At the r²SCAN+rVV10 level, RbAgS (space group Cmcm) shows a ΔEf of -0.78 eV atom⁻¹.
According to r²SCAN+rVV10, TlSnF3 (space group P4/nmm) has a net magnetization of 0.00 μB per atom.
According to DFT-r2SCAN, delafossite CuRhO2 (space group R-3m) has a calculated band gap of 0.98 eV. When it is measured, the band gap is 1.9 eV (3-layer polytype, powder, absorption edge in diffuse reflectance).
According to DFT-r2SCAN, Mg6Ga2Ge (space group P-62m) has a fraction of incident solar radiation absorbed by a flat surface of 34 %, a localised surface plasmon Q factor (−ε1/ε2) for 300 nm light of 1.71, a reflectivity R(λ = 300 nm) of 75 %, a daylight transmittance at a film thickness of 10 nm of 12 %, an absolute reflectance anisotropy between polarizations at 300 nm of 0 points and a ratio of the second-largest to the largest principal plasma energy of 0.67.
At the a learned potential, harmonic, on a structure that the potential relaxed and DFT didn't level, calcium scandate (CaSc2O4) (space group Fd-3m) shows a lowest Γ-point optical phonon frequency from a machine-learned potential (negative if imaginary) of 167 cm-1, a maximum phonon frequency at Γ from a machine-learned interatomic potential (no NAC) of 646 cm-1, a minimum phonon frequency over cell-doubling q-points with a machine-learned interatomic potential (negative values denote imaginary frequencies) of 93 cm-1, a largest imaginary phonon frequency from a machine-learning potential (given as negative, 0 if none) of 0 cm-1, a highest phonon wavenumber calculated with a machine-learning force field of 729 cm-1 and a first moment of the normalised phonon DOS from a machine-learned potential of 366 cm-1.
According to r²SCAN+D4, boron triiodide (BI3) (space group P63/mmc) has a smallest separation ΔE_min to the next band for near-edge hole states of 0.58 eV, a smallest principal effective mass of holes of 0.87 m_0, an effective hole mass mh* along the direction of largest mass of 4.06 m_0, a VB1–VB2 splitting at the VBM of 0.71 eV and a limited electron density-of-states effective mass of 2.62 m_0.
At the r²SCAN+rVV10 level, Cs2Sn2O3 (space group I4/mmm) shows a mass density of 5.13 g/cm^3, an energy relative to competing phases of 20 meV per atom and an atomization energy per atom of 4.04 eV atom⁻¹. Experimentally, Cs2Sn2O3 (orthorhombic, Pnma) has a density of 4.84 g/cm³.
At the r²SCAN+rVV10 level, BiGeNbO6 (space group P312) shows a ΔEf of -2.14 eV atom⁻¹.